Calculated properties

We ran PET-OMAD-S (machine-learned potential) on Ta5 W3 (P4/mmm, #123) and found that its mean atomic volume is 16.8 Å^3/atom. When 4H-ZnS (P6₃mc, #186) is calculated with PET-OMat-S+D3(BJ) (machine-learned potential), the mean atomic volume is 19.5 Å^3/atom. When ZnS (P63mc) is measured, the volume is 19.81 Å³/atom (4-layer polytype, diffraction). When Cr1 Pd6 Y1 (P4/mmm, #123) is calculated with r2SCAN (remark: not the ground state), the net magnetization is 0.41 μB per atom. We ran PET-OMAD-S (machine-learned potential) on Ta1 W3 (Immm, #71) (under biaxial strain of -3% in the (100) plane) and found that its strain energy is 38.14 meV atom⁻¹ and its mean in-plane stress σ∥ (positive = tensile) is -13.48 GPa. We ran rMS-RPBEl on Al4 Mn8 Ta3 Ti1 (Pm3̄m, #221) (remark: doubtful) and found that its net magnetization is 0.56 μB per atom. When Nb2CSe2 (R-3m) (on the lattice of Nb2CS2) is calculated with r2SCAN+D3(BJ), the mean density of states in a window of roughly ±0.2 eV centred on EF is 0.226 states/eV per atom. We ran PBEsol+DMFT on Cu2MoCl6 (R-3) (-0.75% biaxial strain in the (0001) plane) (remark: doubtful: the run may have ended in a false, metastable or unconverged electronic or spin state) and found that its maximum long-time d-shell magnetic moment in the paramagnetic phase is 2.080 μB and its largest instantaneous d-shell magnetic moment is 2.540 μB. We ran HSE06 on O6 P1 Pd1 Sr1 (P312, #149) (remark: without LO-TO splitting) and found that its highest phonon wavenumber at q = 0 (without LO–TO splitting) is 771 cm-1. When Au1 Pd1 (R3̄m, #166) is calculated with vdW-DF-C09 (remark: doubtful: the k-mesh, or the interpolation on it, may be too coarse), the mean density of states in a window of roughly ±0.4 eV centred on EF is 0.872 states/eV per atom. When Ti2WP2 (P4/mbm) is calculated with PET-MAD-S 1.6 (machine-learned potential), the bulk modulus K is 168 GPa. When Ba3 Bi2 Li2 Na1 Sb1 (Ima2, #46) is calculated with r2SCAN (remark: doubtful: it includes the strain energy of another functional's geometry), the E_form is -0.99 eV atom⁻¹. When Co3 Zn1 (Imm2, #44) is calculated with PBEsol, the mean atomic volume is 10.9 Å^3/atom.